ordered In<sub>0.8</sub>Ga<sub>0.2</sub>As<sub>0.8</sub>Sb<sub>0.2</sub> (space group I-4m2, No. 119) was studied in DFT-PBEsol, where its elastic constant C44 equals 33.55 GPa, its Poisson's ratio (Hill average) equals 0.294, its Vickers hardness (empirical estimate) equals 3.902 GPa, its longitudinal speed of sound in a polycrystal equals 3.983 km/s, its transverse speed of sound in a polycrystal equals 2.151 km/s and its elastic Debye temperature equals 234.7 K.

monoclinic NaNiO<sub>2</sub> was studied in DFT-PBEsol, where its volume equals 9.8 Å³ per atom. As measured, it has a volume of 9.98 Å³/atom (diffraction).

Within hybrid DFT (HSE06), CaO<sub>4</sub>Sn<sub>2</sub> (space group Imma, No. 74) is found to have a lattice constant a of 6.234 Å, a lattice constant b of 7.573 Å and a lattice constant c of 9.153 Å.

Within DFT (r2SCAN), Br<sub>Te</sub> in Te<sub>2</sub>Zr<sub>3</sub> (space group I4/mmm, No. 139) (substituted fraction x = 1/10) (remark: doubtful: it includes the strain energy of another functional's geometry) is found to have a substitution energy of 0.00 eV.

A sheet of NbSe2Cl2 (space group P-1) (1 layer) was studied in DFT (LDA), where its ionization potential equals 5.44 eV.

Within HSE03, a (001)-oriented surface of As<sub>2</sub>CaPd (space group Cmcm, No. 63) (film thickness 6.9 Å) is found to have a density of states within about 0.2 eV of the Fermi level of 0.431 states/eV per atom.

Al<sub>N</sub> in AgBC<sub>4</sub>N<sub>4</sub> (space group P-43m, No. 215) (substituted fraction x = 1/16) was studied in DFT (r2SCAN), where its lattice constant a equals 5.792 Å, its mean distance from the doped site to its nearest neighbour equals 1.889 Å and its change in volume per atom equals 2.186 %.

Within DFT-PBEsol, Au2In (space group I4/mcm) is found to have an elastic constant C33 of 117.4 GPa, an elastic constant C44 of 26.37 GPa, a Poisson's ratio (Hill average) of 0.362, a longitudinal speed of sound in a polycrystal of 3.284 km/s, a transverse speed of sound in a polycrystal of 1.526 km/s and an elastic Debye temperature of 187.4 K.

Within DFT-PBEsol, a (110)-oriented surface of Pd<sub>5</sub>Rh (space group P4/mmm, No. 123) (film thickness 7.7 Å) is found to have a work function of 5.24 eV.

B<sub>12</sub>Tb (space group Fm-3m, No. 225) was studied in hybrid DFT (HSE06), where its calculated band gap equals 0.00 eV. Measurements on it find a band gap of 0 eV (UB12 type, metallic, no gap).

A neutral Si vacancy (site 2 of 7) in Si7C4Ge3 (space group P1) (28-atom cell) was studied in HISS, where its density of states within about 0.4 eV of the Fermi level equals 0.142 states/eV per atom.

Within DFT-PBEsol, the (001) surface of Ta2WC3 (space group I4/mmm) (19.8 Å film) is found to have a density of states within about 0.2 eV of the Fermi level of 0.370 states/eV per atom.

Ag<sub>2</sub>O<sub>3</sub>S (space group P2<sub>1</sub>/c, No. 14) was studied in hybrid DFT (HSE06), where its lattice constant a equals 4.721 Å, its lattice constant b equals 7.985 Å, its lattice constant c equals 10.40 Å, its density equals 5.335 g/cm³, its mean distance to the nearest neighbour equals 1.796 Å and its β of the conventional cell equals 110.0 °. In the lab, Ag2O3S (P21/c) shows a = 4.651, b = 7.891, c = 11.173 Å (diffraction, on the paper's own axes) and a density of 5.4 g/cm³.

Within DFT-PBEsol, a (11-20)-oriented surface of ordered GeSe<sub>0.5</sub>Te<sub>0.5</sub> (space group R3m, No. 160) (film thickness 6.1 Å) is found to have an electron affinity of 4.33 eV.

Pb substituting for Ga in Sr6RhGa2 (space group P31m) (1 in 6) was studied in DFT-PBEsol, where its density of states within about 0.4 eV of the Fermi level equals 0.741 states/eV per atom.

Within DFT (r2SCAN), a (010)-oriented surface of ordered Mg<sub>0.2</sub>Cd<sub>0.2</sub>Zn<sub>0.6</sub>Te (space group Cm, No. 8) (film thickness 6.6 Å) is found to have an ionization potential of 5.56 eV.

Within HISS, the (100) surface of K2CdSnS4 (space group I-4) (10.9 Å film) is found to have a calculated smallest direct gap of 3.383 eV.

Within DFT (r2SCAN), Hf<sub>Y</sub> in Al<sub>3</sub>Cu<sub>2</sub>Y (space group P6/mmm, No. 191) (substituted fraction x = 1/6) is found to have a lattice constant a of 5.296 Å, a lattice constant c of 4.004 Å, a mean distance from the doped site to its 18 nearest neighbours of 3.176 Å and a change in volume per atom of -1.315 %.

Ir<sub>2</sub>TaZr (space group P4/mmm, No. 123) was studied in PET-OMAD-S (machine-learned potential), where its formation energy equals -0.66 eV per atom.

A (100)-oriented surface of IrLaPRhSn (space group P4/nmm, No. 129) (film thickness 4.1 Å) was studied in DFT-PBEsol, where its density of states within about 0.2 eV of the Fermi level equals 0.644 states/eV per atom.

Ca<sub>i</sub><sup>0</sup> in BCaPt<sub>3</sub> (space group P-31m, No. 162) (cell size N<sub>atoms</sub> = 30) was studied in DFT (r2SCAN), where its density of states within about 0.4 eV of the Fermi level equals 0.314 states/eV per atom.

Within DFT (r2SCAN), a (010)-oriented surface of In<sub>3</sub>La<sub>3</sub>Rh<sub>2</sub> (space group C2/m, No. 12) (film thickness 9.6 Å) is found to have a surface energy of 1.16 J/m².

A (110)-oriented surface of Se<sub>4</sub>V<sub>5</sub> (space group I4/m, No. 87) (film thickness 13.0 Å) was studied in hybrid DFT (HSE06) (remark: doubtful: it includes the strain energy of another functional's geometry), where its surface energy equals 0.42 J/m².

Va<sub>Sb</sub><sup>0</sup> in double perovskite Cl<sub>6</sub>Cs<sub>2</sub>NaSb (40-atom supercell, elemental reference states) was studied in DFT (r2SCAN), where its formation energy equals 5.31 eV.